Crystal, Space group, Case, Theory, Remark, Result, experimental value
Cl4CrFe, Cm, -, rev-vdW-DF2, -, N(E) within ~0.2 eV of EF 0.597 states/eV per atom; spin polarization near the Fermi level -51.60 %; maximum spin magnetic moment on a single atom 3.593 μB, -
FeSb2Sc3Y3, Amm2, +2% axial strain along [010] at fixed cross-section, DFT (r2SCAN), -, N(E) within ~0.2 eV of EF 0.965 states/eV per atom; strain energy per atom 3.009 meV/atom; uniaxial normal stress (compression negative) 1.957 GPa, -
FeMnSSe, -, "2D sheet, uniaxial strain of -2.4% in the sheet plane, transverse to the shortest primitive vector", DFT (LDA), doubtful, N(E) within ~0.2 eV of EF 0.725 states/eV per atom; spin polarization near the Fermi level -36.59 %; maximum spin magnetic moment on a single atom 1.761 μB, -
Pd5CoSi2Ge, Amm2, -, TPSS, -, N(E) within ~0.2 eV of EF 0.441 states/eV per atom, -
α-WB, I41/amd, -0.8% biaxial strain in the (001) plane, DFT (PBEsol), -, N(E) within ~0.2 eV of EF 0.298 states/eV per atom; strain energy per atom 2.608 meV/atom; half-trace of the in-plane stress tensor (compression negative) -5.056 GPa, -
AgNi, Cmmm, -, DFT (PBEsol), doubtful, N(E) within ~0.2 eV of EF 1.014 states/eV per atom; spin polarization near the Fermi level -41.79 %, -
Ge2IrNi, Pmn21, biaxially strained by +1% in the (001) plane, DFT (PBEsol), doubtful, N(E) within ~0.2 eV of EF 0.197 states/eV per atom, -
fluorite-type CoSi2, Fm-3m, +0.8% biaxial strain in the (110) plane, DFT (PBE), -, N(E) within ~0.2 eV of EF 0.338 states/eV per atom; mean Fermi velocity ⟨vF⟩ 7.504 10⁵ m/s, -
CoFe7, Im-3m, -, LAK, -, N(E) within ~0.2 eV of EF 0.710 states/eV per atom; spin polarization near the Fermi level -69.68 %; maximum spin magnetic moment on a single atom 2.943 μB, -
ordered Hf0.2Zr0.8N, R-3m, -, DFT (PBE), -, N(E) within ~0.2 eV of EF 0.347 states/eV per atom, -
Ag2Hg, P6/mmm, keeping the Ag2Bi lattice, PW91, -, N(E) within ~0.2 eV of EF 0.394 states/eV per atom, -
Al2CoCu, Pmc21, -, DFT (PBE), -, N(E) within ~0.2 eV of EF 0.430 states/eV per atom, -
Ru2TiW, P4/mmm, keeping the TiNbRu2 lattice, DFT (PBE), -, N(E) within ~0.2 eV of EF 0.963 states/eV per atom; mean Fermi velocity ⟨vF⟩ 3.134 10⁵ m/s, -
AlMo3Nb3Pt, R3, +1% strain applied along the [0001] axis, DFT (r2SCAN), -, N(E) within ~0.2 eV of EF 1.211 states/eV per atom, -
In2NAs, R3m, -1% biaxial strain in the (0001) plane, DFT (PBE), -, N(E) within ~0.2 eV of EF 0.199 states/eV per atom; mean Fermi velocity ⟨vF⟩ 3.711 10⁵ m/s; strain energy per atom 1.737 meV/atom; half-trace of the in-plane stress tensor (compression negative) -1.267 GPa, -
BiFeO3, R3c, -, DFT (PBEsol), not the ground state, N(E) within ~0.2 eV of EF 0.604 states/eV per atom; spin polarization near the Fermi level -64.02 %; maximum spin magnetic moment on a single atom 2.795 μB, "ordered moment = 3.9 μB (for Fe, give or take 0.2, including the spin that spreads onto neighbouring oxygen, at 5 K, by inelastic neutron scattering, on a single crystal)"
rock-salt TiN, Fm-3m, -, DFT (PBE), -, N(E) within ~0.2 eV of EF 0.409 states/eV per atom; mean Fermi velocity ⟨vF⟩ 7.215 10⁵ m/s, -
VNbC2, R-3m, -, TPSS, -, N(E) within ~0.2 eV of EF 0.443 states/eV per atom; mean Fermi velocity ⟨vF⟩ 4.778 10⁵ m/s, -
HfMoSi, F-43m, -, r2SCAN+rVV10, -, N(E) within ~0.2 eV of EF 0.804 states/eV per atom; mean Fermi velocity ⟨vF⟩ 2.475 10⁵ m/s, -
CuO2Sn, P4mm, -, r2SCAN+rVV10, doubtful, N(E) within ~0.2 eV of EF 0.313 states/eV per atom, -
B20 MnSi, -, "-2.4% biaxial strain parallel to (001), zero out-of-plane strain", DFT (PBE), -, N(E) within ~0.2 eV of EF 0.660 states/eV per atom; spin polarization near the Fermi level -33.52 %; maximum spin magnetic moment on a single atom 0.924 μB, "unstrained MnSi (B20, P213): ordered moment = 0.4 μB (for Mn, approximate, low-temperature helical phase)"
NbO4V, Cmmm, at 4 GPa, AM05, -, N(E) within ~0.2 eV of EF 0.575 states/eV per atom; spin polarization near the Fermi level 81.98 %; maximum spin magnetic moment on a single atom 1.415 μB, -
Cu3Ti2V, P3m1, at 6 GPa, WC, -, N(E) within ~0.2 eV of EF 0.826 states/eV per atom, -
LiCu, Pm-3m, -, DFT (PBE), -, N(E) within ~0.2 eV of EF 0.301 states/eV per atom; single-crystal elastic constant C11 41.46 GPa; single-crystal elastic constant C12 51.22 GPa; single-crystal elastic constant C44 42.16 GPa, -